In2 Mg2 Pd1 (P4/mmm, tetragonal) by r²SCAN+rVV10 => volume 20.2 Å^3/atom
Br5 Ca4 P1 (C2/m, monoclinic) by r²SCAN+rVV10 => volume 29.9 Å^3/atom
Bi2Po (P-3m1) by r²SCAN => volume 37.3 Å^3/atom
Al1 O6 Sb1 Sn1 (P312, trigonal) by HSE => volume 10.4 Å^3/atom
MgCu2Ga (Fm-3m) by r²SCAN => volume 13.7 Å^3/atom
Cd1 Mo2 Ti3 (P-3m1, trigonal) by r²SCAN => volume 16.4 Å^3/atom
zinc phosphorus trisulfide (C2/m, monoclinic) by optB86b-vdW => volume 19.8 Å^3/atom
Hf1 O35 Ta15 (P1, triclinic) by r²SCAN => volume 12.9 Å^3/atom
cesium telluride (Pnma, orthorhombic) by HSE06+D3 => volume 45.8 Å^3/atom
Cl6 H1 Zr2 (Amm2, orthorhombic) by optB86b-vdW => volume 24.2 Å^3/atom
MnPtAl2 (I4/mmm) by r²SCAN => volume 14.1 Å^3/atom
KAs4O6Br (P6/mmm) by rev-vdW-DF2 => volume 18.1 Å^3/atom; vs lab value: volume 17.91 Å³/atom (diffraction)
Be1 O3 Zr1 (R-3c, rhombohedral) by r²SCAN => volume 10.7 Å^3/atom
hafnium silicon selenide (P4/nmm, tetragonal) by GGA-PBEsol => volume 17.6 Å^3/atom; vs lab value: volume 18.27 Å³/atom (diffraction)
B4 Ir3 Rh2 Sr2 (C2/m, monoclinic) by r²SCAN => volume 14.4 Å^3/atom
W2C (P-31m) by r²SCAN => volume 12.5 Å^3/atom
I1 P1 Pt1 (F-43m, cubic) by r²SCAN+rVV10 => volume 27.6 Å^3/atom
Fe3 Ni1 Zr2 (R-3m, rhombohedral) by r²SCAN => volume 14.5 Å^3/atom
Pr4Sc3Rh5O18 (P21/c) by r²SCAN => volume 11.8 Å^3/atom
sodium aurate (Cmcm, orthorhombic) by r²SCAN => volume 14.7 Å^3/atom
gallium monochloride (Cmcm, orthorhombic) by rev-vdW-DF2 => volume 24.8 Å^3/atom
In2 Pb1 (P6/mmm, hexagonal) by r²SCAN => volume 28.2 Å^3/atom
CsRb3NaH5 (R3m) by r²SCAN+rVV10 => volume 24.4 Å^3/atom
Ca2 In1 (Pnma, orthorhombic) by r²SCAN => volume 32.1 Å^3/atom; vs lab value: volume 32.53 Å³/atom (diffraction)